Calculated properties

compound	space group	system	theory	remark	volume [Å³ per atom]	experiment
ordered PbS0.25Se0.5Te0.25	#65	-	SevenNet-0 (machine-learned potential)	-	30.7	-
CuAgTi2	#99	-	PET-MAD-S 1.6 (machine-learned potential)	-	15.6	-
VNb7	#139	-	PET-MAD-S 1.6 (machine-learned potential)	-	17.7	-
In4Sb3P	Cm	+2% uniaxial strain along [001]	BEEF-vdW	-	34.9	-
In2Cu2MgS5	#8	+1.5% (010) biaxial strain	HSE06 hybrid DFT	-	22.2	-
Ti2Pt2SnSi	P-4m2	-	DFT-LDA	-	17.6	-
MgSe2	#166	+1.2% (0001) biaxial strain	r2SCAN meta-GGA	-	25.3	-
CuIrZrMg	#216	-	HSE06 hybrid DFT	-	16.3	-
ordered Sn0.5Ge0.5O2	#18	-	rigid-ion Morse (force field)	-	10.6	-
Ba2Sr2AsBiO	#44	-	r2SCAN meta-GGA	-	32.9	-
ZrCs2F6	#164	-	PET-OMat-S (machine-learned potential)	-	21.0	volume = 19.81 Å³/atom (diffraction)
In4NAs3	#25	-	HSE06 hybrid DFT	-	24.6	-
InLaO3	#194	-1.2% (0001) biaxial strain	HSE06 hybrid DFT	-	15.5	unstrained InLaO3 (Pnma): volume = 13.97 Å³/atom (295 K, diffraction)
Cu3AlGa2S6	C2/m	-	DFT-LDA	-	18.3	-
MnK2Cl4Br2	#139	-1.2% (001) biaxial strain	r2SCAN meta-GGA	-	26.7	-
Ag2K	#74	-	GGA-PBEsol	-	25.6	-
SnGe5Se5Te	#156	pressurized to 1 GPa	BEEF-vdW	-	25.9	-
In2GeTe	#122	-	PET-MAD-S 1.6 (machine-learned potential)	-	32.4	-
MoWSi	#59	-	optB88-vdW	-	15.1	-
GaRh2Mn	#225	+0.75% uniaxial deformation along [001]	HSEsol	-	13.5	-
Bi2Sc3Se	#71	-	AM05	-	24.3	-
Ag2CO3	#11	pressurized to 10 GPa	CAM-B3LYP	-	11.3	Ag2CO3 (P21/m) at ambient pressure: volume = 12.57 Å³/atom (diffraction)
InGa3P3Bi	#160	-	PET-OMAD-S (machine-learned potential)	-	24.0	-
Pd7Ni	Fm-3m	-	TM	doubtful: the run may have ended in a false, metastable or unconverged electronic or spin state	14.2	-